DFT results

Crystal & Symmetry & System & lab value & Functional & Remark & Result \\
\hline
V2CAs & P63/mmc & - & - & PBE0 & - & total magnetic moment per atom 0.00 μB/atom \\
Br$_2$Zn & I4$_1$/acd & - & formation enthalpy = -77 kcal/mol (298 K) & DFT-HSE06 & it relaxed far from the starting structure & formation enthalpy -1.07 eV atom⁻¹ \\
Cl$_4$CuRb$_2$ & Cmce & - & - & vdW-DF3-opt2 & - & formation enthalpy -1.55 eV atom⁻¹ \\
CsTmCdTe3 & Cmcm & - & volume = 36.54 Å³/atom (293 K, diffraction) & rVV10 & - & V/N 37.3 Å3/atom \\
Ag$_2$RbS$_4$Sb & P3$_2$21 & - & volume = 26.49 Å³/atom (diffraction) & HSEsol & - & V/N 26.1 Å3/atom \\
KInS2 & C2/c & - & - & r²SCAN0 & - & formation enthalpy -1.23 eV atom⁻¹ \\
Al$_2$FeO$_4$ spinel & - & - & - & DFT-r2SCAN & - & Fe spin magnetic moment m$_s$ 3.24 μB \\
cubic Laves phase Mo$_2$Zr & - & - & volume = 18.20 Å³/atom (diffraction) & vdW-DF-cx & - & V/N 17.9 Å3/atom \\
B2 OsTi & - & - & a = 3.077 Å (B2) & DFT-r2SCAN & - & lattice constant a 3.081 Å \\
Br$_2$LaS$_2$Sb & P2$_1$/c & cell and ions relaxed in r2SCAN+rVV10 & - & B3LYP & it relaxed far from the starting structure & computed band gap 3.40 eV \\
CuMg$_2$ & Fddd & - & volume = 18.22 Å³/atom (diffraction) & optB88-vdW & - & V/N 18.0 Å3/atom \\
La2MgTiO6 & P21/c & on the r2SCAN structure & - & HSE06 with spin-orbit coupling & - & computed band gap 4.92 eV \\